According to MACE-MPA-0 (machine-learned potential), rhombohedral intermetallic Ru3Co3Ni (R3m) (+1.5% strain applied along the [0001] axis) has a volume per atom of 12.6 Å³ per atom. According to PET-OMat-S (machine-learned potential), tetragonal intermetallic ScTaFe3Pt3 (P-4m2) (remark: without LO-TO splitting) has a highest optical phonon frequency at Γ of 246 1/cm. At the r2SCAN level, Y4SiO8 (C2/m) (at 1.5 GPa) shows a volume per atom of 13.5 Å³ per atom. At the PBE+D3(BJ) level, trigonal VSn2Se6 (vanadium tin selenide) (P-3m1) (shear strain of +3.38% between the [11-20] and [0001] directions) shows a density of states within about 0.2 eV of the Fermi energy of 0.367 states/eV per atom, a DOS spin polarization near E_F of 68.97 %, a max. atomic spin moment m_s of 1.452 μB, an energy difference ΔE with respect to the unstrained lattice of 1.005 meV atom⁻¹ and a tangential stress of 0.402 GPa. According to PBEsol, TaPtAl2 (I4/mmm) has a volume per atom of 15.5 Å³ per atom. At the PBE level, tetragonal TiZrN2 (titanium zirconium nitride) (P4/mmm) shows a volume per atom of 11.0 Å³ per atom. According to r2SCAN, orthorhombic intermetallic TiRu3Al6 (Amm2) (external pressure of 10 GPa) has a volume per atom of 13.4 Å³ per atom. At the EAM (force field) level, orthorhombic intermetallic TiTaW (Imma) shows a shear modulus (VRH average) of 73.28 GPa and a Young's modulus E in the Hill approximation of 194.2 GPa. At the MACE-MPA-0 (machine-learned potential) level, tetragonal Sr2RuTiO6 (strontium ruthenium titanium oxide) (I4/m) shows a ΔH_f of -2.62 eV per atom. At the LDA level, monoclinic Mn2SnMoO7 (manganese tin molybdenum oxide) (Cm) (-1% (001) biaxial strain) shows a d_max from Sn to its first coordination shell of 2.225 Å and a strain component in the direction normal to (001) of 1.012 %. At the LDA level, BaCa2Bi2 (P-3m1) shows a ρ of 5.541 g/cm3, an average nearest-neighbor distance ⟨d_NN⟩ of 3.228 Å, a length of lattice vector a of 5.167 Å, a unit-cell edge length c of 8.237 Å and a mean Ca-site bond distance (CN = 4) of 3.156 Å. Measurements on As2O3 (phase not stated) find a band gap of 4.0 eV. At the PBEsol level, As2O3 (Pccn) shows a calculated E_gap of 2.88 eV. At the PBE level, rhombohedral YSc3InN5 (yttrium scandium indium nitride) (R3m) shows an elastic modulus C13 of 86.30 GPa, an elastic modulus C33 of 364.2 GPa, an elastic modulus C44 of 102.3 GPa, a Poisson's ratio (Voigt–Reuss–Hill average) of 0.232, a longitudinal wave speed c_L in a polycrystal of 7.870 km s⁻¹ and a transverse elastic wave velocity in the polycrystal of 4.647 km s⁻¹. At the rigid-ion Morse (force field) level, orthorhombic Ba3Ti2SnO9 (barium titanium tin oxide) (Cmmm) shows a minimum optical phonon frequency ω_min at the Γ point (imaginary modes negative) of 94.21 1/cm. When unstrained MnSi (P213) is measured, the volume is 11.84 Å³/atom (diffraction). At the PET-OMat-S (machine-learned potential) level, FeSi-type MnSi (+1% (111) biaxial strain) shows a volume per atom of 11.7 Å³ per atom. According to SevenNet-l3i5 (machine-learned potential), ZrMoCo6 (Pmm2) has a shear modulus (VRH average) of 41.91 GPa and a Young's modulus E in the Hill approximation of 116.5 GPa. At the GFN1-xTB (tight binding) level, 2H-NbS2 shows a volume per atom of 16.3 Å³ per atom. At the PBEsol level, rhombohedral ScGa2AlO6 (scandium gallium aluminum oxide) (R3) shows a minimum optical phonon frequency ω_min at the Γ point (imaginary modes negative) of 172.2 1/cm, a one-third of the trace of the high-frequency dielectric tensor of 4.244, an orientationally averaged refractive index in the long-wavelength limit of 2.060 and a signed birefringence (n_ε − n_ω) of -0.058. According to LDA, B2 ScAg has a bulk elastic modulus of 102 GPa. At the PET-OMAD-S (machine-learned potential) level, cubic intermetallic HfNi4Sn (F-43m) (+2% (001) biaxial strain) shows a volume per atom of 13.4 Å³ per atom. At the SevenNet-l3i5+D3(BJ) (machine-learned potential) level, orthorhombic BaPbTi2O6 (barium lead titanium oxide) (Amm2) shows a ΔH_f of -2.77 eV per atom. At the SevenNet-l3i5 (machine-learned potential) level, trigonal SrCu2Sb2 (strontium copper antimonide) (P-3m1) shows a ΔH_f of -0.32 eV per atom. At the GFN1-xTB (tight binding) level, cubic Si7C (P-43m) (-0.8% (111) biaxial strain) shows a volume per atom of 18.7 Å³ per atom. According to rev-vdW-DF2, trigonal BiGe2SbTe5 (P3m1) has a volume per atom of 30.7 Å³ per atom.